With HISS, we obtain for ZnPbP2 (space group I-42d) a calculated lowest direct bandgap of 0.986 eV. With r²SCAN+rVV10, we obtain for InGeO3 (space group #162) a calculated lowest direct bandgap of 2.260 eV. With LDA, we obtain for MgZn5S4Se2 (space group #156) ((0001) biaxial strain, ε = +2%) a calculated lowest direct bandgap of 1.385 eV. With HSE06, we obtain for Cd3Hg2Zn3S8 (space group #156) a calculated lowest direct bandgap of 1.595 eV. Calculations on Cu2HgSiS2Se2 (space group #42) with HSE06 yield a calculated lowest direct bandgap of 1.351 eV and a hole conductivity effective mass (directional harmonic mean) of 0.383 m_0. Calculations on GaAl2P3 (space group #20) with CAM-B3LYP yield a calculated lowest direct bandgap of 5.033 eV. With HSE06, we obtain for Ba2TiZrO6 (space group #38) a calculated lowest direct bandgap of 4.758 eV. When unstrained MgSe (zinc blende, F-43m) is measured, the band gap is 4.05 eV (300 K). Calculations on rock-salt magnesium selenide (-0.75% strain applied along the [111] axis) with PBEsol+D3 yield a calculated lowest direct bandgap of 2.600 eV. Calculations on Ba2TiSnO6 (space group #225) (at p = 6 GPa) with PBEsol yield a calculated lowest direct bandgap of 3.264 eV. With CAM-B3LYP, we obtain for Li2MgCdN2 (space group #160) a calculated lowest direct bandgap of 4.454 eV. With evGW@r²SCAN, we obtain for RbGaAsH (space group P3m1) a calculated lowest direct bandgap of 2.276 eV. With rVV10, we obtain for Bi2InSbTe6 (space group #8) (remark: doubtful: the gap is so narrow that the bands may be crossed or inverted) a calculated lowest direct bandgap of 0.454 eV. Calculations on Mg2Zn3Te5 (space group I-4m2) (+1.5% uniaxial strain along [110], other dimensions held) with HSE06 yield a calculated lowest direct bandgap of 2.387 eV. With r2SCAN, we obtain for CsRbCa2P2 (space group #99) a calculated lowest direct bandgap of 2.266 eV. With HSE06, we obtain for CaTi2O4-type magnesium aluminum oxide (+1.5% strain applied along the [100] axis) a calculated lowest direct bandgap of 7.062 eV. Calculations on Na2ZnSnSTe3 (space group #8) (cell parameters taken from Ag2ZnSnSTe3) with HISS yield a calculated lowest direct bandgap of 1.616 eV. Experiment gives unstrained SrTiO3 (perovskite, Pm-3m) a smallest direct gap of 3.75 eV (ellipsometry). With HISS, we obtain for strontium titanium oxide (space group #148) ((10-10) biaxial strain, ε = +3%) a calculated lowest direct bandgap of 6.060 eV. Calculations on In4Al3NP6 (space group R3m) (on the lattice of Ga4Al3NP6) with HSE06 yield a calculated lowest direct bandgap of 0.589 eV. Calculations on tellurium disulfide (space group #166) (+1.2% strain applied along the [11-20] axis) with r²SCAN-L yield a calculated lowest direct bandgap of 0.681 eV. Measurements on unstrained CuSbS2 (orthorhombic chalcostibite, Pnma) find a smallest direct gap of 1.41 eV (powder, UV-VIS-NIR diffuse reflectance). With HSE06, we obtain for chalcostibite copper antimony disulphide (+1% strain applied along the [001] axis) a calculated lowest direct bandgap of 1.615 eV. With r2SCAN, we obtain for PbZn3S3Te (space group P3m1) a calculated lowest direct bandgap of 1.123 eV. With HISS, we obtain for BiGa2Al3As6 (space group P3m1) a calculated lowest direct bandgap of 1.040 eV and a hole conductivity effective mass (directional harmonic mean) of 0.637 m_0. Calculations on GaPSSe3 (space group #1) ((001) biaxial strain, ε = +1%) with r2SCAN yield a calculated lowest direct bandgap of 2.294 eV. Calculations on InGaBP3 (space group #186) with HSE06 yield a calculated lowest direct bandgap of 0.698 eV and a hole conductivity effective mass (directional harmonic mean) of 0.301 m_0.